- lead zirconium oxide (Pnma, no. 62): GGA-PBE volumetric mass density 7.981 g/cm³, mean nearest-neighbour distance 2.211 angstrom, lattice parameter a 5.899 angstrom, b 8.319 angstrom, lattice constant c 5.875 angstrom, minimum nearest-neighbour distance for Pb 2.571 angstrom [measured: PbZrO3 (Pbam): density = 8.3 g/cm³]
- HZO (I4₁/a, no. 88), +2.4% [001] uniaxial strain, lateral dimensions fixed: GGA-PBEsol me* 0.86 m_e
- silver copper sulfide (P4/nmm, no. 129), +2.4% isotropic strain within the (100) plane: GGA-PBEsol strain-induced change in total energy 5.950 meV/atom, mean biaxial stress (tension positive) 2.592 GPa
- NbFe6Ge6 (P6/mmm): GGA-PBEsol lattice parameter a 4.918 angstrom, lattice constant c 7.934 angstrom, volumetric mass density 8.631 g/cm³, mean nearest-neighbour distance 2.474 angstrom [measured: a = 5.01, c = 8.013 Å (powder, neutron diffraction)]
- HfTaSi₂ (Pmm2, no. 25), at a pressure of 2.5 GPa: GGA-PBE volume 16.4 Å^3/atom
- CrPS4 (C2/m), -2.25% biaxial strain in the (001) plane, other dimensions held: r²SCAN largest local magnetic moment (spin contribution) 2.731 μB [measured: CrPS4 (C2/m): ordered moment = 2.8 μB (for Cr, give or take 0.1, at 3 K, by neutron diffraction, on a powder)]
- Mg₃Cd₂O₅ (I4/mmm, no. 139), -1.2% isotropic strain within the (100) plane: GGA-PBE me* 0.24 m_e
- Zr₅C₂N₃ (R3̄m, no. 166): GGA-PBEsol (remark: doubtful: it includes the strain energy of another functional's geometry) enthalpy of formation -1.72 eV per atom
- GeGa4Te7 (P-3m1): DFT-LDA enthalpy of formation -0.17 eV per atom
- fluorite-type cobalt disilicide (Fm3̄m, no. 225), +3% uniaxial strain parallel to [111]: GFN1-xTB (tight binding) volume 13.8 Å^3/atom [measured: unstrained CoSi2 (Fm-3m): volume = 12.87 Å³/atom (diffraction)]
- CrTi5ZrN7 (I4mm): MACE-MPA-0 (machine-learned potential) (remark: without LO-TO splitting) highest optical phonon frequency at Γ 559 1/cm
- HfMoN₂ (P3̄m1, no. 164), -2% isotropic strain within the (101̄0) plane: GGA-PBE (remark: doubtful) average Fermi velocity 3.340 10⁵ m/s
- NaCl-type molybdenum mononitride: GGA-PBE volume 10.2 Å^3/atom [measured: MoN (P63mc): volume = 10.01 Å³/atom (diffraction)]
- KCo2Nb3O10 (P4/mmm): r²SCAN largest local magnetic moment (spin contribution) 2.700 μB
- YZn₅ (P6/mmm, no. 191): GGA-PBE lattice parameter a 5.312 angstrom, lattice constant c 4.196 angstrom, volumetric mass density 6.734 g/cm³, mean nearest-neighbour distance 2.677 angstrom [measured: a = 5.185, c = 4.382 Å (diffraction)]
- AuGa₃ (Amm2, no. 38), +1.5% isotropic strain within the (001) plane: GGA-PBEsol N(E) within ~0.2 eV of EF 0.373 states/eV per atom, mean biaxial stress (tension positive) 0.824 GPa
- Sb4Se3Te3 (P2/m): PET-OMAD-S+D3(BJ) (machine-learned potential) minimum optical phonon frequency ω_min at the Γ point (imaginary modes negative) 48.32 1/cm
- HfZrNb3CN4 (Imm2), -1% biaxial strain in the (001) plane: GGA-PBE lattice parameter a 3.148 angstrom, b 4.419 angstrom, lattice constant c 16.20 angstrom, volumetric mass density 9.084 g/cm³, mean nearest-neighbour distance 2.207 angstrom, minimum first-shell distance around C 2.210 angstrom
- TaMnGa₂ (Cmmm, no. 65): PET-OMat-S (machine-learned potential) bulk modulus 122 GPa
- NbMoS4, sheet: GFN1-xTB (tight binding) N(E) within ~0.2 eV of EF 0.735 states/eV per atom
- corundum-type titanium sesquioxide (R3̄c, no. 167), +0.5% uniaxial strain parallel to [112̄0]: GGA-PBE strain-induced change in total energy 0.149 meV/atom, σ_uniaxial (tensile > 0) 1.089 GPa
- ZrTe2, sheet: GGA-PBE N(E) within ~0.2 eV of EF 0.302 states/eV per atom
- Zn₅In (R32, no. 155): GGA-PBE volume 17.9 Å^3/atom
- cobalt dichloride (C2/m, no. 12): r²SCAN (remark: not the ground state; doubtful: it includes the strain energy of another functional's geometry) enthalpy of formation -1.01 eV per atom [measured: CoCl2 (R-3m): formation enthalpy = -75.8 kcal/mol (298 K)]